DFT results

Q: What does DFT-LDA give for NbO (Pm-3m) (+0.5% uniaxial strain along [111])?
A: The atomic volume is 12 A^3/atom.
In experiments on unstrained NbO (Pm-3m), the volume is 12.44 Å³/atom (diffraction).

Q: What does HSE06 hybrid DFT give for monoclinic Cu2SiS3 (+2.4% uniaxial strain along [001])?
A: The atomic volume is 18 A^3/atom.

Q: What does MS1 give for RuNaF6 (R-3) (+0.5% biaxial strain in the (0001) plane)?
A: The atomic volume is 16 A^3/atom.

Q: What does r2SCAN meta-GGA give for YSc4InN6 (Pmmm)?
A: The atomic volume is 12 A^3/atom.

Q: What does rVV10 give for skippenite (Bi2Se2Te) (R-3m) (+0.75% biaxial strain in the (0001) plane)?
A: The atomic volume is 32 A^3/atom.
Measurements on unstrained Bi2Se2Te (R-3m) find a volume of 29.43 Å³/atom (diffraction).

Task: estimate the DFT (PBEsol) result for Cu2GeSSe2 (Imm2).
Answer: atomic volume 20 A^3/atom

Q: What does r2SCAN+rVV10 give for BiTi3 (Pm-3n)?
A: The atomic volume is 18 A^3/atom.

Q: What does HSE06 hybrid DFT give for LiRbH2I4 (I222)?
A: The atomic volume is 36 A^3/atom.

Task: estimate the r2SCAN meta-GGA result for In2ScLa5N2 (I4/mmm).
Answer: atomic volume 26 A^3/atom

Q: What does SOGGA give for ZrTaAu8 (Cmmm)?
A: The atomic volume is 17 A^3/atom.

Q: What does DFT-LDA give for AlNaCs2H6 (Fm-3m)?
A: The atomic volume is 14 A^3/atom.

Task: estimate the r2SCAN meta-GGA result for Ag4TiY (Cmmm).
Answer: atomic volume 19 A^3/atom